Simulation summary

Task: estimate the revPBE result for NbWAsP3 (Cm) (at 4 GPa).
Answer: density of states N(E) averaged over approximately E<sub>F</sub> ± 0.2 eV 0.388 states/eV per atom

Q: What does TPSS give for CsCl-type lithium auride (+3% biaxial strain in the (111) plane)?
A: The density of states N(E) averaged over approximately E<sub>F</sub> ± 0.2 eV is 0.227 states/eV per atom and the ⟨v<sub>F</sub>⟩ is 11.37 10⁵ m/s.

Q: What does PBE give for B2 PtHf?
A: The density of states N(E) averaged over approximately E<sub>F</sub> ± 0.2 eV is 0.790 states/eV per atom, the ⟨v<sub>F</sub>⟩ is 6.228 10⁵ m/s, the G<sub>Hill</sub> is 33.41 GPa, the E<sub>Hill</sub> is 94.56 GPa, the elastic tensor component C<sub>11</sub> is 210.2 GPa and the elastic tensor component C<sub>12</sub> is 173.5 GPa.

Task: estimate the r²SCAN result for cubic Mn<sub>2</sub>MoTi (Fm-3m).
Answer: density of states N(E) averaged over approximately E<sub>F</sub> ± 0.2 eV 0.291 states/eV per atom and ⟨v<sub>F</sub>⟩ 4.081 10⁵ m/s

Q: What does PBE give for monoclinic TaZrSe<sub>2</sub>Te<sub>2</sub> (P2/m)?
A: The density of states N(E) averaged over approximately E<sub>F</sub> ± 0.2 eV is 0.509 states/eV per atom.

Q: What does PBE give for hexagonal NbTaC<sub>2</sub> (P-6m2) (on the lattice of TaNbN2)?
A: The density of states N(E) averaged over approximately E<sub>F</sub> ± 0.2 eV is 0.718 states/eV per atom and the ⟨v<sub>F</sub>⟩ is 3.967 10⁵ m/s.

Task: estimate the r²SCAN result for orthorhombic TiZr<sub>2</sub>HfN<sub>4</sub> (Pmm2) (+1.5% uniaxial strain along [100]).
Answer: density of states N(E) averaged over approximately E<sub>F</sub> ± 0.2 eV 0.364 states/eV per atom

Q: What does PBE+D2 give for FeAl (Pm-3m) (at 5 GPa)?
A: The density of states N(E) averaged over approximately E<sub>F</sub> ± 0.2 eV is 1.030 states/eV per atom, the ⟨v<sub>F</sub>⟩ is 3.353 10⁵ m/s, the spin polarisation in the vicinity of the Fermi level is -72.03 % and the largest local spin magnetic moment μ<sub>spin</sub> is 0.684 μ_B.
Experiment gives FeAl (Pm-3m) at ambient pressure an ordered moment of 0 μB (for Fe).

Task: estimate the PBEsol result for W2CoPt (Pmm2).
Answer: density of states N(E) averaged over approximately E<sub>F</sub> ± 0.2 eV 0.574 states/eV per atom and ⟨v<sub>F</sub>⟩ 4.508 10⁵ m/s

Q: What does r²SCAN give for rhombohedral InHg<sub>2</sub>AgY<sub>4</sub> (R-3m) (+1.12% shear strain between [0001] and [11-20])?
A: The density of states N(E) averaged over approximately E<sub>F</sub> ± 0.2 eV is 0.745 states/eV per atom, the strain energy per atom is 0.296 meV per atom and the shear stress is 0.311 GPa.

Q: What does RPBE give for monoclinic MnCr<sub>3</sub>Se<sub>4</sub> (P2/m) (+3.6% uniaxial strain along [100], other dimensions held)?
A: The density of states N(E) averaged over approximately E<sub>F</sub> ± 0.2 eV is 0.767 states/eV per atom, the spin polarisation in the vicinity of the Fermi level is -19.99 % and the largest local spin magnetic moment μ<sub>spin</sub> is 3.857 μ_B.

Q: What does r²SCAN give for cubic manganese sulfide (MnS) (Fm-3m) (remark: not the ground state)?
A: The density of states N(E) averaged over approximately E<sub>F</sub> ± 0.2 eV is 0.100 states/eV per atom, the spin polarisation in the vicinity of the Fermi level is 25.70 %, the G<sub>Hill</sub> is 42.54 GPa, the E<sub>Hill</sub> is 107.3 GPa, the elastic tensor component C<sub>11</sub> is 129.4 GPa and the elastic tensor component C<sub>12</sub> is 47.74 GPa.
In the lab, it shows a C11 of 143 GPa (NaCl structure) and a C12 of 74 GPa (NaCl structure).

Q: What does LDA give for Sn2Sb2O5 (P-3m1)?
A: The density of states N(E) averaged over approximately E<sub>F</sub> ± 0.2 eV is 0.144 states/eV per atom.

Task: estimate the PBE result for tetragonal Al<sub>2</sub>AgCo (P4/mmm) (on the lattice of CoCuAl2).
Answer: density of states N(E) averaged over approximately E<sub>F</sub> ± 0.2 eV 0.361 states/eV per atom, ⟨v<sub>F</sub>⟩ 6.076 10⁵ m/s, spin polarisation in the vicinity of the Fermi level -10.27 % and largest local spin magnetic moment μ<sub>spin</sub> 0.518 μ_B

Q: What does PBEsol give for BaAl4 (I4/mmm) (at 1 GPa)?
A: The density of states N(E) averaged over approximately E<sub>F</sub> ± 0.2 eV is 0.269 states/eV per atom.

Task: estimate the PW91 result for rock-salt ZrC (Fm-3m).
Answer: density of states N(E) averaged over approximately E<sub>F</sub> ± 0.2 eV 0.155 states/eV per atom and ⟨v<sub>F</sub>⟩ 5.625 10⁵ m/s

Task: estimate the LDA result for antiperovskite Co3SnC (Pm-3m) (spins ferromagnetic).
Answer: density of states N(E) averaged over approximately E<sub>F</sub> ± 0.2 eV 0.989 states/eV per atom, spin polarisation in the vicinity of the Fermi level 14.09 % and largest local spin magnetic moment μ<sub>spin</sub> 0.240 μ_B

Task: estimate the PBE result for B82 InNi<sub>2</sub> (at 4 GPa) (remark: doubtful: the average over energy may be far from the value at the Fermi level itself, and can even change the other way).
Answer: density of states N(E) averaged over approximately E<sub>F</sub> ± 0.2 eV 0.638 states/eV per atom

Q: What does r²SCAN give for tetragonal NbTiN<sub>2</sub> (P4/mmm) (-0.5% uniaxial strain along [001])?
A: The density of states N(E) averaged over approximately E<sub>F</sub> ± 0.2 eV is 0.419 states/eV per atom and the ⟨v<sub>F</sub>⟩ is 8.571 10⁵ m/s.

Q: What does LDA give for Ni (Fm-3m)?
A: The density of states N(E) averaged over approximately E<sub>F</sub> ± 0.2 eV is 1.666 states/eV per atom, the ⟨v<sub>F</sub>⟩ is 2.841 10⁵ m/s, the spin polarisation in the vicinity of the Fermi level is -78.96 % and the largest local spin magnetic moment μ<sub>spin</sub> is 0.658 μ_B.
Experimentally, it has an ordered moment of 0.62 μB (for Ni, neutron scattering).

Q: What does PBE+D3(BJ) give for trigonal ReMoS<sub>2</sub>Te<sub>2</sub> (P3m1)?
A: The density of states N(E) averaged over approximately E<sub>F</sub> ± 0.2 eV is 0.432 states/eV per atom.

Task: estimate the revPBE+D3 result for tetragonal Cu<sub>2</sub>NF (P-4m2) (at 15 GPa).
Answer: density of states N(E) averaged over approximately E<sub>F</sub> ± 0.2 eV 0.298 states/eV per atom and ⟨v<sub>F</sub>⟩ 3.545 10⁵ m/s

Q: What does PBE+D3(BJ) give for hexagonal ReMoS<sub>2</sub>Se<sub>2</sub> (P-6m2) (-0.5% biaxial strain in the (0001) plane)?
A: The density of states N(E) averaged over approximately E<sub>F</sub> ± 0.2 eV is 0.363 states/eV per atom, the strain energy per atom is 0.512 meV per atom and the mean in-plane stress σ<sub>∥</sub> (positive = tensile) is -0.912 GPa.

Q: What does PBEsol give for orthorhombic Sn<sub>2</sub>SiGe<sub>3</sub> (Imm2) (-1% biaxial strain in the (001) plane)?
A: The density of states N(E) averaged over approximately E<sub>F</sub> ± 0.2 eV is 0.058 states/eV per atom, the strain energy per atom is 1.804 meV per atom and the mean in-plane stress σ<sub>∥</sub> (positive = tensile) is -1.040 GPa.

Task: estimate the TPSS result for trigonal Al<sub>3</sub>NPSb (P3m1) (+3% uniaxial strain along [11-20]).
Answer: density of states N(E) averaged over approximately E<sub>F</sub> ± 0.2 eV 0.237 states/eV per atom, strain energy per atom 3.715 meV per atom and uniaxial tensile stress (negative in compression) 2.126 GPa

Q: What does r²SCAN give for tetragonal BiSrNO<sub>2</sub> (I4/mcm) (at 2.5 GPa) (remark: doubtful)?
A: The density of states N(E) averaged over approximately E<sub>F</sub> ± 0.2 eV is 0.314 states/eV per atom.

Task: estimate the revPBE result for hexagonal ReSSe (P-6m2).
Answer: density of states N(E) averaged over approximately E<sub>F</sub> ± 0.2 eV 0.851 states/eV per atom

Task: estimate the PW91 result for a two-dimensional structure of Ge<sub>2</sub>WCrTe<sub>6</sub> (+2.4% biaxial strain in its plane).
Answer: density of states N(E) averaged over approximately E<sub>F</sub> ± 0.2 eV 0.806 states/eV per atom, spin polarisation in the vicinity of the Fermi level -8.49 % and largest local spin magnetic moment μ<sub>spin</sub> 2.972 μ_B

Q: What does PBE give for ZnSiAs2 (R3m)?
A: The density of states N(E) averaged over approximately E<sub>F</sub> ± 0.2 eV is 0.156 states/eV per atom and the ⟨v<sub>F</sub>⟩ is 4.003 10⁵ m/s.

Q: What does PBEsol give for PtPd2NiSi4 (Pm)?
A: The density of states N(E) averaged over approximately E<sub>F</sub> ± 0.2 eV is 0.279 states/eV per atom.

Q: What does r²SCAN give for SnCdSe2 (P4/mmm) (-2.4% uniaxial strain along [001])?
A: The density of states N(E) averaged over approximately E<sub>F</sub> ± 0.2 eV is 0.164 states/eV per atom, the strain energy per atom is 5.936 meV per atom and the uniaxial tensile stress (negative in compression) is -3.238 GPa.

Task: estimate the PBE result for tetragonal Bi<sub>2</sub>EuO<sub>4</sub>Cl (P4/mmm).
Answer: density of states N(E) averaged over approximately E<sub>F</sub> ± 0.2 eV 0.526 states/eV per atom, spin polarisation in the vicinity of the Fermi level 100 % and largest local spin magnetic moment μ<sub>spin</sub> 6.006 μ_B